Compound & Symmetry & Case & Theory & Remark & Volume [Å³ per atom] & experiment \\
\hline
1T-VTe2 & P-3m1 & spins ferromagnetic & rev-vdW-DF2 & - & 24.7 & VTe2 (C2/m): volume = 24.47 Å³/atom (diffraction) \\
Cu5AgRu2 & No. 156 & - & MS-B86bl & - & 12.9 & - \\
ZrAl2SrO6 & No. 155 & - & SevenNet-l3i5+D3(BJ) (machine-learned potential) & - & 10.2 & - \\
Sc6Mg2O & No. 225 & pressure: 3 GPa & r²SCAN & - & 20.0 & - \\
MnAu3 & Pm-3m & - & GGA-PBEsol & not the ground state & 16.5 & - \\
LaY2O4 & Cmcm & -0.75% biaxial strain in the (001) plane & GGA-PBEsol & - & 14.3 & - \\
Ni3NbSi2 & No. 12 & - & GGA-PBEsol & - & 12.3 & - \\
PdPtFe3Mn & No. 25 & - & r²SCAN & doubtful & 13.7 & - \\
LaDyNi4Ga2 & P-6m2 & - & GGA-PBEsol & - & 16.7 & - \\
Ag3Au & No. 25 & - & EAM (force field) & - & 17.0 & - \\
TiPdNi4 & F-43m & +1.2% uniaxial strain along [001] & r²SCAN & - & 12.0 & - \\
ordered Mg0.875Zn0.125 & No. 187 & [1-100] axis strained uniaxially by -1% & HSE & - & 21.5 & - \\
Sc3InGaN5 & Imm2 & - & GGA-PBEsol & - & 11.2 & - \\
VTiGe2Si2 & No. 22 & - & PET-OMat-S (machine-learned potential) & - & 14.5 & - \\
SnWS4 & No. 59 & - & r2SCAN+D3(BJ) & - & 20.8 & - \\
GaSc2YN4 & No. 1 & 54% unlike-species pairs, Cm ordering & MACE-MPA-0 (machine-learned potential) & - & 12.1 & - \\
C26H18N4Ni & No. 36 & pressure: 1.5 GPa & DFT-LDA & - & 8.0 & C26H18N4Ni (Cmc21) at ambient pressure: volume = 9.38 Å³/atom (150 K, diffraction) \\
ordered In0.5Al0.5P0.5As0.5 & No. 25 & pressure: 3 GPa & GGA-PBEsol & - & 23.1 & - \\
Ti2Se & No. 194 & - & optB88-vdW & - & 17.8 & Ti2Se (Pnnm): volume = 16.46 Å³/atom (diffraction) \\
InLaCa2S4 & No. 10 & - & GGA-PBEsol & - & 24.6 & - \\
xenon (Xe) & No. 225 & - & rVV10 & - & 54.3 & - \\
FeGe6Se3Te4 & No. 160 & - & r2SCAN+rVV10 & - & 23.9 & - \\
InZr3N & No. 221 & [001] axis strained uniaxially by -2% & PET-OMat-S (machine-learned potential) & - & 18.4 & - \\
Cu2Ca3O4Cl2 & No. 139 & ε_biax = +2% in the (100) plane & PET-OMat-S (machine-learned potential) & - & 15.3 & - \\